{"compound": "monoclinic O₆SnTa₂", "space_group": "C2/c", "method": "an optimally tuned hybrid (PBE-based, with a spin-orbit correction)", "computed optimally tuned hybrid-functional separation between the lowest direct gap and the fundamental gap [eV]": 0.03}
{"compound": "Ba2CrOsO6", "space_group": "P-6m2", "method": "HSE", "computed bandgap [eV]": 2.68}
{"compound": "Li5In", "space_group": "C2/m", "method": "r²SCAN", "magnetic moment [μ_B/atom]": 0.00}
{"compound": "rhombohedral La₂MgMnO₆", "space_group": "R-3", "method": "r2SCAN+U", "computed bandgap [eV]": 2.94}
{"compound": "hexagonal I₃Zr", "space_group": "P6₃/mcm", "method": "r2SCAN+D4", "density ρ [g/cm3]": 5.00, "ΔE vs. competing phases [meV atom⁻¹]": 7, "expt.": "density 5.18 g/cm³ (hexagonal)"}
{"compound": "monoclinic CsInTe₃", "space_group": "P2₁/c", "method": "r2SCAN+rVV10", "magnetic moment [μ_B/atom]": 0.00}
{"compound": "trigonal BrGeIY₂", "space_group": "P3m1", "method": "r2SCAN+rVV10", "density ρ [g/cm3]": 4.95, "ΔE vs. competing phases [meV atom⁻¹]": 3, "cohesive energy [eV per atom]": 4.71}
{"compound": "monoclinic C₅H₄OS₂", "space_group": "P2₁", "method": "r2SCAN+D4", "density ρ [g/cm3]": 1.58, "ΔE vs. competing phases [meV atom⁻¹]": 288}
{"compound": "laurionite-type HIOPb", "method": "r2SCAN+rVV10", "V/N [Å³ per atom]": 21.4, "expt.": "volume 21.56 Å³/atom (diffraction)"}
{"compound": "Zr2Pt3Ga2", "space_group": "P63/mmc", "method": "GGA-PBE", "magnetic moment [μ_B/atom]": 0.00}
{"compound": "Rb2PtAs2", "space_group": "Cmcm", "method": "r²SCAN", "magnetic moment [μ_B/atom]": 0.00}
{"compound": "monoclinic CuLu₂S₄Tl", "space_group": "P2/m", "method": "r2SCAN+rVV10", "magnetic moment [μ_B/atom]": 0.00}